Simulation summary

formula, symmetry, case, functional, remark, result, lab value
α-SnSe, Pnma, "sheet, 4 layers", rev-vdW-DF2, doubtful, reciprocal of the direction-averaged inverse hole effective mass 0.268 m₀, -
A-type O3Sc2, -, "(0001) facet, film thickness 22.2 Å", DFT-LDA, -, electron affinity χ 3.8 eV, -
SnSi4Ge5, Cm, "neutral Si vacancy (site 1 of 2), 30-atom cell, from the pure elements", DFT (PBEsol), doubtful, E_f 1.6 eV, -
Al2H2O3S, -, "neutral O monovacancy (site 3 of 3) in a sheet, 32 atoms per supercell", DFT (PBEsol), doubtful, ionization energy 3.0 eV, -
Mg3ZnO4, P4/mmm, "(110) surface, 10.6 Å film", r²SCAN+D4, -, surface energy σ 1.2 J/m^2, -
H2KNaS2, Pm, -, r2SCAN meta-GGA, -, calculated maximum gap around the Fermi energy 3.452 eV; calculated HOMO-LUMO gap 3.452 eV, -
Co2FeSi6, P-3m1, "(10-10) facet, film thickness 9.8 Å", WC, doubtful: it includes the strain energy of another functional's geometry, surface energy σ 2.2 J/m^2, -
V2AlC MAX phase, P63/mmc, "neutral Al vacancy, 32-atom cell, from the pure elements", PET-MAD-S 1.6 (machine-learned potential), -, E_f 3.1 eV, -
Al5Cu2Ni3, C2/m, -, DFT (PBE), -, mean bond length at the Cu site for 10-fold coordination 2.555 Å; mean bond length at the Ni site for 10-fold coordination 2.525 Å, -
AlBr2Cl4Sc, P-1, -, PW91, -, electron effective mass 1.47 m₀, -
Si4TiV, Amm2, -, DFT (PBE), -, enthalpy of formation -0.4 eV per atom, -
orthorhombic B2Ru, -, "(1 0 0) facet, film thickness 5.7 Å", DFT (PBE), -, calculated bandgap 0.0 eV, "bulk B2Ru (Pmmn): band gap 0 eV (a metal, no gap)"